First-principles data

| compound | symmetry | case | theory | remark | maximum site-projected spin moment [Bohr magnetons] | observed |
|---|---|---|---|---|---|---|
| MgMn4S4Te | I-4m2 | - | HSE06 | - | 4.531 | - |
| TiBr2Cl | Ama2 | - | HSE12 | - | 0.210 | - |
| O | P41212 | at 2 GPa | PBEsol+D3 | - | 1.000 | - |
| tetragonal perovskite KMnF3 | I4/mcm | +3% strain along [001], no Poisson relaxation | r²SCAN | not the ground state | 4.260 | KMnF3 (Pnma): ordered moment 4.8 μB (for Mn, give or take 0.2, at 10 K, by neutron diffraction, on a powder) |